Calculated properties

AlRu2Ti3 [P4/mmm] by PET-OMat-S (machine-learned potential) → lowest optical phonon at the zone centre (negative if imaginary) 116.4 cm⁻¹
orthorhombic BF4Na, +2.4% uniaxial strain along [001] by PBEsol → lowest optical phonon at the zone centre (negative if imaginary) 50.41 cm⁻¹, mean electronic relative permittivity 1.774, long-wavelength refractive index (mean over directions) 1.332 [lab value: unstrained BF4Na (Cmcm): refractive index 1.301 (at 589 nm, least principal value, optical mineralogy)]
Mn2Se4Sn [I-42m] by PET-OMat-S (machine-learned potential) (remark: doubtful: it relaxed to a cell whose proportions differ from the given one's by over 8%) → lowest optical phonon at the zone centre (negative if imaginary) 62.82 cm⁻¹
MgO10 [P4/mmm] by r2SCAN+D3(BJ) → lowest optical phonon at the zone centre (negative if imaginary) -272.0 cm⁻¹, reflectance at 589 nm 94.37 %, refractive index at 589 nm 0.076, extinction coefficient at 589 nm 2.056, refractive index at 193 nm 0.900, extinction coefficient at 193 nm 0.659
ordered AgAlS1.5Te0.5 [C2] by PET-MAD-S 1.6 (machine-learned potential) → lowest optical phonon at the zone centre (negative if imaginary) 27.68 cm⁻¹
AgHf2 [Cmmm] by PBEsol → lowest optical phonon at the zone centre (negative if imaginary) 50.74 cm⁻¹
Cd2CsSb2Tl [P-3m1] by MACE-MPA-0 (machine-learned potential) → lowest optical phonon at the zone centre (negative if imaginary) 36.02 cm⁻¹
O9ScTa3 [Pnma] by r2SCAN → lowest optical phonon at the zone centre (negative if imaginary) 38.76 cm⁻¹, mean electronic relative permittivity 5.353, long-wavelength refractive index (mean over directions) 2.314
Sc5Ni [C2/m] by PET-OMat-S (machine-learned potential) → lowest optical phonon at the zone centre (negative if imaginary) 91.33 cm⁻¹
C7H10O5 [P2_1], at 0.5 GPa by r2SCAN+D3(BJ) → lowest optical phonon at the zone centre (negative if imaginary) 53.74 cm⁻¹
ferroelectric LiNbO3 [R3c] by PBEsol → lowest optical phonon at the zone centre (negative if imaginary) 148.5 cm⁻¹, mean electronic relative permittivity 5.483, long-wavelength refractive index (mean over directions) 2.342, birefringence (extraordinary less ordinary index) -0.036 [lab value: electronic permittivity 4.5 (single crystal, at 1060 nm, square of refractive index at 1.06 um), refractive index 2.2 (at 1060 nm, 298 K), size of the birefringence 0.09 (single crystal, at 589 nm)]
BrPPo [P3m1] by vdW-DF-cx → lowest optical phonon at the zone centre (negative if imaginary) 79.89 cm⁻¹
Ir2LaSiSn [I4mm] by PBEsol → lowest optical phonon at the zone centre (negative if imaginary) 106.6 cm⁻¹
Ta3Cu2Al4 [C2/m] by PET-OMAD-S (machine-learned potential) → lowest optical phonon at the zone centre (negative if imaginary) 33.95 cm⁻¹
O2Si [P2_1/c], -2.25% biaxial strain in the (100) plane, other dimensions held by PBEsol → lowest optical phonon at the zone centre (negative if imaginary) 20.35 cm⁻¹, mean electronic relative permittivity 2.178, long-wavelength refractive index (mean over directions) 1.476 [lab value: unstrained O2Si (phase not stated): electronic permittivity 2.3 (from n squared); unstrained O2Si (quartz, P3121): refractive index 1.553 (at 589.3 nm, 293 K)]
F4MgPb [Cmcm] by PBEsol → lowest optical phonon at the zone centre (negative if imaginary) -95.75 cm⁻¹